At the r²SCAN+SOC level, CaZrIr4Si4 (space group P4/mmm) shows an average DOS within approximately ±0.4 eV of the Fermi level of 0.288 states/eV per atom.
According to HSE06, ordered CsK0.5Rb0.5As3 (space group Fmm2) has a hole eff. mass (directional harmonic avg.) of 0.534 m_e.
According to HSEsol, L12 PtNi3 (space group Pm-3m) has a magnetization M of 0.71 μB per atom. In the lab, it shows a saturation moment per atom of 0.415 μB (Cu3Au type, 0 K, ordered state).
At the HSE06 level, a neutral vacancy on the aluminum sublattice (site 1 of 3) in PtAgCuAl3 (space group Pmm2) (supercell size: 24 atoms, reference: pure elements) (remark: doubtful: it includes the strain energy of another functional's geometry) shows a defect formation enthalpy ΔH_f of 2.31 eV.
At the PBEsol level, a (110) slab of TiAu2Al (space group Fm-3m) (9.0 Å thick film) shows a surface formation energy of 1.42 J/m^2.
According to r2SCAN, Ba2CaRuO6 (space group Fm-3m) (remark: not the ground state) has a formation enthalpy of -2.43 eV/atom.
At the HSE06 level, the (010) surface of Sc3Te2S2 (space group C2/m) (9.4 Å film) shows an average DOS within approximately ±0.2 eV of the Fermi level of 0.338 states/eV per atom.
According to PBEsol, Rb2MnI6 (space group Fm-3m) has an elastic constant C11 of 13.62 GPa, an elastic constant C12 of 13.47 GPa, an elastic constant C44 of 8.08 GPa and a max. atomic spin moment m_s of 3.228 μB.
According to r2SCAN, Ca2PtO4 (space group Pbam) (remark: doubtful) has a hole eff. mass (directional harmonic avg.) of 2.097 m_e.
At the SG4 level, ordered ScHf0.5Zr0.5Rh6 (space group I4/mmm) shows an average DOS within approximately ±0.4 eV of the Fermi level of 0.978 states/eV per atom.
At the HSE06 level, Sr2Cu3S5 (space group Immm) shows an average DOS within approximately ±0.4 eV of the Fermi level of 0.229 states/eV per atom.
According to HSE06, a (100) slab of TaNb2Ru5 (space group Pbam) (5.4 Å thick film) has an average DOS within approximately ±0.2 eV of the Fermi level of 0.821 states/eV per atom.
At the PBEsol level, a neutral indium antisite on the zinc site (site 2 of 2) in MgRh4Zn2In (space group P4/mmm) (supercell size: 32 atoms, reference: pure elements) shows a defect formation enthalpy ΔH_f of -0.30 eV.
According to LDA, Hf4IrAu (space group P4/mmm) (remark: doubtful: it includes the strain energy of another functional's geometry) has a formation enthalpy of -0.56 eV/atom.
According to optB88-vdW, Ti2VSe6 (space group C2/m) has a magnetization M of 0.14 μB per atom.
According to PBEsol, ScFe4P2 (space group P42/mnm) has an average DOS within approximately ±0.4 eV of the Fermi level of 0.973 states/eV per atom, a spin polarization P close to the Fermi level of -6.43 % and a max. atomic spin moment m_s of 0.651 μB.
At the HSE06 level, a (001) slab of Sr3Si2As4 (space group C2/c) (6.2 Å thick film) shows a valence band maximum below the vacuum level of 4.58 eV.
At the r2SCAN level, a sheet of ordered Hf0.6Ti0.4S2 shows a conduction band minimum below the vacuum level of 5.67 eV.
At the PBEsol level, Sc3NiCu2 (space group Cmmm) shows a Debye characteristic temperature from elastic data of 374.6 K.
According to PBEsol, Co5Cu2 (space group R-3m) has an a of 2.462 Å and a c lattice constant of 42.69 Å.
At the LDA level, a (101) slab of Ti5Ru4Zn (space group P4/mmm) (9.0 Å thick film) shows a workfunction of 3.44 eV.
At the PBEsol level, PtZn8 (space group I4/mmm) shows an atomic volume of 13.8 Å³ per atom.
At the SevenNet-0 (machine-learned potential) level, Ta4Ti2SnPb (space group C2) shows a G_H of 36.62 GPa, a Hill-averaged Young's modulus of 101.7 GPa, a largest normal-mode wavenumber at the simulation cell's Brillouin-zone center of 187.2 cm^-1, a formation energy referenced to the F4132 phases of Ti6SnPb and Ta6SnPb of 15.77 meV atom⁻¹, a ν_H of 0.389 and a polycrystalline P-wave velocity of 3.993 km s⁻¹.
At the r2SCAN level, a (001) slab of Lu5Ir2 (space group C2/c) (3.5 Å thick film) shows a workfunction of 2.74 eV.
At the PBEsol level, a (100) film of KAgF5 (approximately 13 Å thick, indexed in the unit cell of the ordered structure) shows an average DOS within approximately ±0.2 eV of the Fermi level of 0.074 states/eV per atom.
At the DD-RSH-CAM level, tin replacing iodine (site 3 of 4) in BaPdI4O12 (space group P1) (Sn doping level: 12.5%) shows a calculated HOMO-LUMO gap of 2.876 eV, a total magnetization of the cell of 1 μB and a max. atomic spin moment m_s of 0.537 μB.
According to SevenNet-l3i5 (machine-learned potential), ordered Sc0.4In0.4Ga0.2N (space group Immm) (remark: without LO-TO splitting) has a highest Γ-point phonon frequency of 601 cm^-1.
According to HSE06, cadmium replacing nickel in wolframite-type nickel molybdate (space group P2/c) (1/4 substitution) (remark: not the ground state) has a calculated widest gap in the density of states around E_F of 3.446 eV, a calculated HOMO-LUMO gap of 3.446 eV, a total magnetization of the cell of 6 μB and a max. atomic spin moment m_s of 1.760 μB. In the lab, undoped NiMoO4 (P2/c) shows a band gap of 1.7 eV (polycrystal, 295 K, optical reflectance edge).
According to r2SCAN, Y2Sb (space group P4/nmm) has a formation enthalpy of -0.99 eV/atom.
According to r2SCAN, a neutral aluminum antisite on the indium site (site 3 of 3) in In5AlP6 (space group Pmm2) (supercell size: 24 atoms, reference: pure elements) has a defect formation enthalpy ΔH_f of -0.62 eV.
According to PBEsol, carbon replacing oxygen in ilmenite magnesium titanate (1/24 substitution) has a total magnetization of the cell of 2 μB and a max. atomic spin moment m_s of 0.990 μB.
At the HISS level, a (100) slab of ordered Ga0.6Al0.4P (space group Imm2) (3.9 Å thick film) shows a conduction band minimum below the vacuum level of 3.50 eV.